When Va_Te× in BaGa2Se2Te2 (No. 66) (42-atom supercell) is calculated with HISS+SOC, the calculated max. energy gap near EF is 1.942 eV and the calculated E_LUMO − E_HOMO is 1.942 eV. We ran r2SCAN meta-GGA on Y_Sc× (site 2 of 3) in YSc3In3N7 (No. 8) (42-atom supercell) and found that its calculated max. energy gap near EF is 1.828 eV and its calculated E_LUMO − E_HOMO is 1.828 eV. As measured, undoped YTaO4 (C2/c) has a band gap of 5.0 eV (transmittance). We ran HSEsol on C_O (3-fold site) in M-YTaO4 (C doping level: 6.25%) and found that its calculated max. energy gap near EF is 2.451 eV, its calculated E_LUMO − E_HOMO is 2.451 eV, its net spin magnetization integrated over the cell is 2 μB and its largest single-site spin moment (m_max) is 1.051 μB. When F_i× in Rb2LiAlH6 (No. 164) (60-atom supercell) is calculated with DD-r2SCANH, the calculated max. energy gap near EF is 2.632 eV, the calculated E_LUMO − E_HOMO is 2.464 eV, the net spin magnetization integrated over the cell is 1 μB and the largest single-site spin moment (m_max) is 0.104 μB. When a 2D sheet of Sn3S5Se is calculated with DFT (PBEsol), the calculated max. energy gap near EF is 1.359 eV and the calculated E_LUMO − E_HOMO is 1.359 eV. We ran HSE06 hybrid DFT on Pb substituting for Ge (next to 1 S) in SnGe3S2Te2 (Pm) (1 in 12) and found that its calculated max. energy gap near EF is 0.391 eV and its calculated E_LUMO − E_HOMO is 0.391 eV. When InAs (wurtzite, P63mc) is measured, the band gap is 0.48 eV (nanostructure, 10 K, polarized photocurrent spectroscopy). When Al_In in wurtzite InAs (No. 186) (Al doping level: 5.56%) is calculated with mBJ, the calculated max. energy gap near EF is 0.719 eV and the calculated E_LUMO − E_HOMO is 0.719 eV. When undoped Ga0.25Al0.75As (alloy, F-43m) is measured, the band gap is 2.0 eV (300 K, indirect, Schottky barrier photoresponse). We ran HSE06 hybrid DFT on Va_As× (site 4 of 8) in ordered Ga0.25Al0.75As (No. 156) (64-atom supercell) and found that its calculated max. energy gap near EF is 0.496 eV and its calculated E_LUMO − E_HOMO is 0.000 eV. Experimentally, undoped BiTaO4 (phase not stated) has a band gap of 2.6 eV. We ran HSE06 hybrid DFT on Ga_Bi in BiTaO4 (No. 30) (1 out of 4) and found that its calculated max. energy gap near EF is 4.368 eV and its calculated E_LUMO − E_HOMO is 4.368 eV. We ran HSE06 hybrid DFT on Pb substituting for Tl (site 1 of 2) in CsRbTl2I4 (P2/m) (1 in 8) and found that its calculated max. energy gap near EF is 2.304 eV, its calculated E_LUMO − E_HOMO is 1.221 eV, its net spin magnetization integrated over the cell is 1 μB and its largest single-site spin moment (m_max) is 0.504 μB. When a vanadium atom occupying a Ti lattice site in HfTiN2O (No. 107) (1 out of 5) is calculated with r2SCAN meta-GGA, the calculated max. energy gap near EF is 0.577 eV and the calculated E_LUMO − E_HOMO is 0.396 eV. We ran r2SCAN meta-GGA on Ga_Ge (site 2 of 2) in CdZnGe2As4 (No. 82) (1 out of 8) and found that its calculated max. energy gap near EF is 0.379 eV and its calculated E_LUMO − E_HOMO is 0.000 eV.